{"formula": "Ge2BiSbTe5", "sg": "Cm, No. 8", "xc": "MACE-MPA-0 (machine-learned potential)", "remark": "without LO-TO splitting", "top zone-centre optical mode [cm-1]": 157}
{"formula": "Cu2CoSnSe4 (copper cobalt tin selenide)", "sg": "Fmm2, No. 42", "case": "at 4.5 GPa", "xc": "DFT (LDA)", "DOS near E_F (about ±0.4 eV) [states/eV per atom]": 0.566, "largest atomic spin magnetic moment [μ_B]": 1.409}
{"formula": "MnCl2 (manganese dichloride)", "sg": "C2/m, No. 12", "case": "+2.4% biaxial strain in the (001) plane", "xc": "rev-vdW-DF2", "distance from chlorine to the furthest atom in its first coordination sphere [Å]": 2.549, "out-of-plane strain ε_⊥ for the (001) orientation [%]": -1.882}
{"formula": "Bi2OS2", "sg": "P4/nmm, No. 129", "xc": "rev-vdW-DF2", "calculated E_g (direct) [eV]": 0.907, "experiment": "band gap = 0.99 eV (tetragonal layered, CeOBiS2 type, powder, diffuse reflectance)"}
{"formula": "Fe2PtNi5", "sg": "Pmmm, No. 47", "xc": "DFT-PBE", "distance from nickel to the furthest atom in its first coordination sphere [Å]": 2.609}
{"formula": "RbCdScN2", "sg": "P-4m2", "case": "on the lattice of RbMgScN2", "xc": "DFT-PBE", "lowest Γ-point phonon frequency excluding acoustic modes (imaginary reported as negative) [cm-1]": 50.68, "average high-frequency dielectric constant": 5.574, "static refractive index n(0) averaged over directions": 2.361}
{"formula": "SrPdO2", "sg": "P4/mmm, No. 123", "case": "+2% biaxial strain in the (100) plane", "xc": "PET-MAD-S 1.6 (machine-learned potential)", "atomic volume [A^3/atom]": 14.5}
{"formula": "RuCo2Si6", "sg": "P-3m1, No. 164", "xc": "MACE-MPA-0 (machine-learned potential)", "remark": "without LO-TO splitting", "top zone-centre optical mode [cm-1]": 355}
{"formula": "SnTiO4", "sg": "P-3m1, No. 164", "xc": "rigid-ion Morse (force field)", "atomic volume [A^3/atom]": 26.0}
{"formula": "Re2O4Cl5", "sg": "P1, No. 1", "xc": "r²SCAN+rVV10", "largest atomic spin magnetic moment [μ_B]": 0.782}
{"formula": "TlCuO", "sg": "Cmme, No. 67", "xc": "DFT-PBEsol", "density ρ [g/cm3]": 8.308, "⟨d_NN⟩ [Å]": 2.048, "a [Å]": 6.849, "average of the 2 shortest interatomic distances from the Tl site [Å]": 2.582}
{"formula": "H2CdO2", "sg": "P-3m1", "case": "+1% biaxial strain in the (0001) plane, other dimensions held", "xc": "GW (G0W0 from PBE)", "calculated E_g (direct) [eV]": 3.937}
{"formula": "CdZn5S5Se", "sg": "P3m1", "case": "+1.6% biaxial strain in the (10-10) plane", "xc": "PET-OMat-S (machine-learned potential)", "atomic volume [A^3/atom]": 22.1}
{"formula": "L10 NiFe", "sg": "P4/mmm", "xc": "WC", "atomic volume [A^3/atom]": 10.9, "experiment": "volume = 11.49 Å³/atom (diffraction)"}
{"formula": "Mg2Mn3AlS8", "sg": "R-3m, No. 166", "case": "on the lattice of Mg2Mn3AlSe8", "xc": "vdW-DF-cx", "DOS near E_F (about ±0.4 eV) [states/eV per atom]": 0.376, "spin polarisation in the vicinity of the Fermi level [%]": 93.89, "largest atomic spin magnetic moment [μ_B]": 3.861}
{"formula": "GeBi2Sb2Te7", "sg": "P3m1", "xc": "DFT (LDA)", "calculated E_g (direct) [eV]": 0.221}
{"formula": "hcp iron", "case": "+3% uniaxial strain along [11-20]", "xc": "EAM (force field)", "atomic volume [A^3/atom]": 12.4, "experiment": "unstrained Fe (Im-3m): volume = 11.77 Å³/atom (300 K, diffraction)"}
{"formula": "W3Mo2N5", "sg": "Cm, No. 8", "case": "+1% biaxial strain in the (100) plane", "xc": "DFT-PBEsol", "DOS near E_F (about ±0.2 eV) [states/eV per atom]": 0.509, "energy difference ΔE with respect to the unstrained lattice [meV/atom]": 3.667, "⟨σ_∥⟩ (tension positive) [GPa]": 5.746}
{"formula": "Ga3AlSb4", "sg": "P-4m2", "xc": "PET-OMAD-S (machine-learned potential)", "remark": "without LO-TO splitting", "top zone-centre optical mode [cm-1]": 326}
{"formula": "Fe5Co3", "sg": "Im-3m, No. 229", "case": "+3% biaxial strain in the (111) plane, other dimensions held", "xc": "DFT-PBEsol", "net spin moment [μB/atom]": 2.31}
{"formula": "GeTiO3", "sg": "P4mm", "xc": "DFT-PBEsol", "calculated electronic band gap [eV]": 1.56}
{"formula": "RbSnBr3", "sg": "Pm-3m", "xc": "PET-OMat-S (machine-learned potential)", "E_form [eV per atom]": -1.31}
{"formula": "CsNaMnH6", "sg": "F-43m, No. 216", "xc": "PET-OMat-S+D3(BJ) (machine-learned potential)", "atomic volume [A^3/atom]": 16.0}
{"formula": "VAl3O6", "sg": "R3, No. 146", "xc": "PET-OMat-S (machine-learned potential)", "modulus of rigidity (Hill average) [GPa]": 113.6, "Young's modulus (Voigt–Reuss–Hill average) [GPa]": 290.4, "stiffness matrix element C11 [GPa]": 396.3, "stiffness matrix element C12 [GPa]": 165.3, "stiffness matrix element C13 [GPa]": 119.0, "stiffness matrix element C33 [GPa]": 367.1}
{"formula": "SnS2 (tin(IV) sulfide)", "sg": "Fd-3m, No. 227", "xc": "DFT-PBEsol", "atomic volume [A^3/atom]": 23.1}
{"formula": "WO3 (tungstic oxide)", "sg": "Cmcm, No. 63", "xc": "MACE-MPA-0 (machine-learned potential)", "atomic volume [A^3/atom]": 14.5, "experiment": "WO3 (P21/c): volume = 13.24 Å³/atom (diffraction)"}
{"formula": "LiMg2", "sg": "P-6m2, No. 187", "xc": "DFT-PBEsol", "DOS near E_F (about ±0.2 eV) [states/eV per atom]": 0.442, "E − E(P-3m1) [meV/atom]": -7.96}
{"formula": "bulk Janus 3R-MoSSe", "case": "+2% biaxial strain in the (0001) plane, other dimensions held", "xc": "PBE+D3(BJ)", "calculated electronic band gap [eV]": 0.66, "experiment": "MoSSe (P3m1): band gap = 1.96 eV (film, 1 layer, 13 K, scanning tunnelling spectroscopy)"}
{"formula": "fluorite-type platinum dialuminide", "xc": "DFT-PBE", "E_form [eV per atom]": -0.86, "experiment": "formation enthalpy = -252 kJ/mol (quoted from the de Boer and Pretorius compilations)"}
{"formula": "HfSi2 (hafnium disilicide)", "sg": "Fm-3m, No. 225", "xc": "optB88-vdW", "remark": "doubtful: it includes the strain energy of another functional's geometry", "E − E(Cmcm) [meV/atom]": 748.0}
{"formula": "Ti3NbIrCu5", "sg": "Amm2, No. 38", "case": "at 8 GPa", "xc": "DFT-r2SCAN", "DOS near E_F (about ±0.2 eV) [states/eV per atom]": 0.482}
{"formula": "BiTeCl (bismuth telluride chloride)", "sg": "P63mc, No. 186", "case": "+1.5% uniaxial strain along [0001], other dimensions held", "xc": "r²SCAN+D3(BJ)", "remark": "without LO-TO splitting", "top zone-centre optical mode [cm-1]": 194}